DFT results

HSE06 run on In₄GaAs₄Sb (#119), +0.75% biaxial strain in the (001) plane finished: volume = 28.7 A^3/atom
PBEsol run on TlPbTeBr (#160) finished: volume = 34.6 A^3/atom
r2SCAN run on RhPd₅ (#123) finished: volume = 14.7 A^3/atom
PBEsol+D3(BJ) run on SO₂ (#41) finished: volume = 16.9 A^3/atom [experiment: volume = 18.45 Å³/atom (143 K, diffraction)]
PET-OMat-S+D3(BJ) (machine-learned potential) run on Rb₄H₄TeSSe₂ (#8) finished: volume = 28.8 A^3/atom
HSE06 run on Ba2Al7Ge (P-4m2) finished: volume = 23.5 A^3/atom
PET-OMAD-S (machine-learned potential) run on Cd₂HgS₂Se (#44) finished: volume = 26.0 A^3/atom
PBEsol run on Mg2In3GaO8 (R-3m), -3.6% biaxial strain in the (11-20) plane finished: volume = 11.7 A^3/atom
HSE06 run on Ra₂LaMoO₆ (#225), -1% biaxial strain in the (001) plane finished: volume = 16.0 A^3/atom
HISS run on CaAuZn₂Si (#107) finished: volume = 19.0 A^3/atom
PBEsol+D3(BJ) run on CuGa₃Bi₂Se₂ (#115) finished: volume = 25.6 A^3/atom
PET-OMat-S (machine-learned potential) run on In₄Ga₂As₃Sb₃ (#156) finished: volume = 31.2 A^3/atom
HSE06 run on Li₂ThGeSe₃S (#6) finished: volume = 22.9 A^3/atom
r2SCAN run on Sn₂Pb₂S₃Se (#47) finished: volume = 26.3 A^3/atom
r2SCAN+D4 run on Na₂Bi₂O₂SSe (#99), -0.75% uniaxial strain along [001] finished: volume = 18.9 A^3/atom
HSE06 run on K₂NaOI (#123) finished: volume = 27.3 A^3/atom